Q: What does vdW-DF3-opt1 give for BaCuSbSe3 in P21/m (remark: doubtful: it includes the strain energy of another functional's geometry)?
A: The enthalpy of formation is -0.8 eV/atom.

Measurements on Al3Y (P63/mmc) find a formation enthalpy of -185.6 kJ/mol, or -0.4809 eV/atom (Calvet calorimetry).
Q: What does HSE06 give for L12 Al₃Y (remark: doubtful: it includes the strain energy of another functional's geometry)?
A: The enthalpy of formation is -0.5 eV/atom.